Calculated properties

rhombohedral AlYO3 (space group R-3c)
functional: PW91
remark: doubtful: it includes the strain energy of another functional's geometry
E − E(Pm-3m): -103.8 meV per atom

cubic perovskite TiPbO3, Pmmm initial structure
functional: r2SCAN meta-GGA
E − E(Pm-3m): 0.00 meV per atom

cubic SnBaO3, Pmmm initial structure
functional: GGA-PBEsol
E − E(Pm-3m): 0.00 meV per atom
Poisson's ratio (Voigt–Reuss–Hill average): 0.234
longitudinal sound speed in the polycrystalline material: 6.238 km/s
transverse sound velocity v_t of the polycrystalline aggregate: 3.675 km/s
Θ_D (elastic): 501.8 K
measured: Poisson's ratio = 0.22 (cubic, ceramic), longitudinal speed of sound = 6150 m/s (cubic perovskite), transverse speed of sound = 3.82 km/s (polycrystal, 95% dense, 295 K, ultrasonic pulse-echo), Debye temperature = 497 K (single crystal, calorimetric, flux-grown, undoped)